First-principles data

rhombohedral AcAgO₂ in R-3m was studied in r²SCAN+rVV10, where its mean atomic volume equals 21.0 A^3/atom. CsSrPSe2S2 in Pnma was studied in r²SCAN+rVV10, where its mean atomic volume equals 28.4 A^3/atom. rhombohedral indium selenide bromide (InSeBr) in R3m was studied in r²SCAN+rVV10, where its mean atomic volume equals 28.4 A^3/atom. As measured, LiI (Fm-3m) has a volume of 27.00 Å³/atom (diffraction). LiI in Fm-3m was studied in r²SCAN+rVV10, where its mean atomic volume equals 26.5 A^3/atom. Experiment gives BaGe2 (I41/amd) a volume of 27.93 Å³/atom (diffraction). BaGe2 in P6/mmm was studied in DFT-r2SCAN, where its mean atomic volume equals 28.4 A^3/atom. Measurements on CaAs (P-62m) find a volume of 26.39 Å³/atom (diffraction). Within DFT-PBEsol, hexagonal CaAs in P-62m is found to have a mean atomic volume of 25.5 A^3/atom. orthorhombic YBi₂O₃Cl₃ in Pmmn was studied in r²SCAN+D4, where its mean atomic volume equals 18.4 A^3/atom. Within r²SCAN+rVV10, tetragonal Cs₂TlSbI₆ in I4/m is found to have a mean atomic volume of 47.3 A^3/atom. rhombohedral Sr₇Ag₂Al₁₂O₂₄ in R3m was studied in DFT-r2SCAN, where its mean atomic volume equals 18.9 A^3/atom. Sr2MgH6 in P-3m1 was studied in r²SCAN+rVV10, where its mean atomic volume equals 11.9 A^3/atom. Within DFT-r2SCAN, tetragonal Tl₂ReNCl₄ in P4mm is found to have a mean atomic volume of 27.4 A^3/atom. rhombohedral CdAlCl₄ in R-3 was studied in r²SCAN+D4, where its mean atomic volume equals 27.4 A^3/atom. tetragonal Ba₂AgH₄ in I4/mmm was studied in DFT-r2SCAN, where its mean atomic volume equals 18.2 A^3/atom. In the lab, Na3AsS3 (P213) shows a volume of 22.45 Å³/atom (diffraction). Within r²SCAN+rVV10, cubic sodium thioarsenite (Na₃AsS₃) in P2₁3 is found to have a mean atomic volume of 21.6 A^3/atom. orthorhombic CaB₂C₄ in Amm2 was studied in DFT-HSE06, where its mean atomic volume equals 11.3 A^3/atom. In experiments on LaAs2 (Cc), the volume is 24.90 Å³/atom (295 K, diffraction). LaAs2 in Cc was studied in r²SCAN+rVV10, where its mean atomic volume equals 25.2 A^3/atom.